Computed values

Sc<sub>5</sub>AgAu<sub>4</sub> (space group P4/mmm) by HSE06 hybrid DFT (remark: doubtful: it includes the strain energy of another functional's geometry) -> heat of formation -0.74 eV/atom
MnPtCoSn (space group F-43m), under 4 GPa by DFT (PBEsol) -> average DOS within approximately ±0.2 eV of the Fermi level 0.851 states/eV per atom, average Fermi velocity 3.105 10⁵ m/s, spin polarization near E<sub>F</sub> -55.33 %, highest spin moment of any atom 3.588 μ_B
MoMn2Al5 (space group I4/mmm), -3% uniaxial strain along [100] by r2SCAN meta-GGA -> V/N 14.0 A^3/atom
L12 FePd<sub>3</sub> by MEAM (force field) -> V/N 14.2 A^3/atom
In<sub>4</sub>BP<sub>5</sub> (space group R3m) by DFT-LDA -> V/N 22.4 A^3/atom
AgCO3 (space group R-3c) by MACE-MPA-0 (machine-learned potential) -> heat of formation -1.00 eV/atom
ordered Ca<sub>3</sub>Sn<sub>0.5</sub>Si<sub>0.5</sub>O (space group Fm-3m) by mBEEF -> V/N 22.2 A^3/atom
Au<sub>6</sub>Ge<sub>5</sub> (space group C2/m), with the lattice vectors of Au<sub>6</sub>Sn<sub>5</sub> by HSEsol -> average DOS within approximately ±0.4 eV of the Fermi level 0.360 states/eV per atom
TiCr<sub>2</sub>Ag<sub>9</sub> (space group P4/mmm) by r2SCAN meta-GGA -> V/N 17.3 A^3/atom
ZrNbCrC (space group P-6m2) by r2SCAN meta-GGA -> net spin moment 0.47 μ_B/atom
Ca<sub>2</sub>Ir<sub>4</sub>ZnSi<sub>3</sub> (space group P-4m2) by DFT (PBEsol) -> min. optical phonon freq. at Γ (imag. as negative) 60.24 cm-1
In<sub>5</sub>GaSb<sub>5</sub>As (space group P3m1), (0001) plane strained biaxially by +1.5%, remaining dimensions unchanged by r2SCAN meta-GGA -> E(ε) − E(0) 4.968 meV atom⁻¹, average in-plane stress (tensile positive) 1.573 GPa
CaIrP (space group Pmc2<sub>1</sub>) by DFT (PBEsol) -> heat of formation -0.94 eV/atom
Hf<sub>3</sub>Zr<sub>2</sub>C<sub>4</sub>N (space group R3m) by AM05 -> average DOS within approximately ±0.2 eV of the Fermi level 0.166 states/eV per atom
ZrTe2 (space group R-3m) by DFT (PBEsol) -> calculated E<sub>gap</sub> 0.00 eV
PbSiC<sub>2</sub> (space group Pmm2), with the lattice vectors of SnSiC<sub>2</sub> by rev-vdW-DF2 -> average DOS within approximately ±0.2 eV of the Fermi level 0.309 states/eV per atom
VMo<sub>2</sub>NbSe<sub>8</sub> (space group P2/m) by r2SCAN meta-GGA -> V/N 20.2 A^3/atom
AlSCl (space group P21/m) by rev-vdW-DF2 -> G<sub>VRH</sub> 10.03 GPa, Hill Young's modulus E<sub>H</sub> 24.98 GPa, ν<sub>VRH</sub> 0.245
Co4Ga3Ge (space group P4/mmm) by OFR2 -> net spin moment 0.23 μ_B/atom
Pu<sub>3</sub>Pb (space group P4mm) by HSE06 hybrid DFT -> net spin moment 0.00 μ_B/atom
HfCo<sub>2</sub>Ga (space group Fm-3m) by SCAN+rVV10 -> average DOS within approximately ±0.4 eV of the Fermi level 0.427 states/eV per atom, spin polarization near E<sub>F</sub> 40.98 %, highest spin moment of any atom 0.760 μ_B
SnSiTe<sub>3</sub> (space group P-31m), biaxially strained by -0.75% in the (0001) plane by rev-vdW-DF2 -> V/N 30.9 A^3/atom
Mg<sub>2</sub>Ta<sub>2</sub>O<sub>7</sub> (space group C2/m), [100] axis strained uniaxially by -0.5% by r2SCAN meta-GGA -> V/N 13.5 A^3/atom
CaLu<sub>2</sub>O<sub>4</sub> (space group Fd-3m) by SCAN -> V/N 14.9 A^3/atom [experiment: CaLu2O4 (Pnma): volume = 13.29 Å³/atom (diffraction)]